Simulation summary

GeSi2 (No. 44) by DFT (PBEsol) → cell volume per atom 20.8 Å3/atom
Nb2Pt (No. 140) by DFT (PBEsol) → cell volume per atom 17.3 Å3/atom
Li3CoO4 (No. 65) by DFT (r2SCAN) (remark: not the ground state) → cell volume per atom 7.9 Å3/atom
TaNb2Pt3 (No. 123) by SG4 → cell volume per atom 15.8 Å3/atom
VRhSb (F-43m), at 2.5 GPa by r2SCAN+rVV10 → cell volume per atom 18.0 Å3/atom
InTe (No. 12) by r2SCAN+rVV10 → cell volume per atom 35.9 Å3/atom; vs experimental value: InTe (Fm-3m): volume 29.22 Å³/atom (diffraction)
Gd2B (No. 166) by hybrid DFT (HSE06) → cell volume per atom 25.8 Å3/atom
SrBe2P2 (No. 139) by DFT (PBEsol) → cell volume per atom 16.3 Å3/atom
Be2CdS2Se (No. 36) by PET-OMAD-S (machine-learned potential) → cell volume per atom 17.9 Å3/atom
GeSnO4 (P2/c) by DFT (r2SCAN) → cell volume per atom 10.5 Å3/atom
NaAuI2 (No. 194) by DFT (r2SCAN) → cell volume per atom 41.8 Å3/atom
pyrite-type SiN2, +0.5% uniaxial strain along [110] by DFT (PBEsol) → cell volume per atom 7.3 Å3/atom
In2Al2NP3 (No. 38), -4.5% biaxial strain in the (001) plane by DFT (r2SCAN) → cell volume per atom 19.2 Å3/atom
Zr3TaC4 (No. 65) by BLYP → cell volume per atom 13.0 Å3/atom
Sc3RuLi2 (No. 123) by DFT (r2SCAN) → cell volume per atom 20.8 Å3/atom
KCe2FeO6 (No. 148) by DFT (PBEsol) (remark: doubtful) → cell volume per atom 15.2 Å3/atom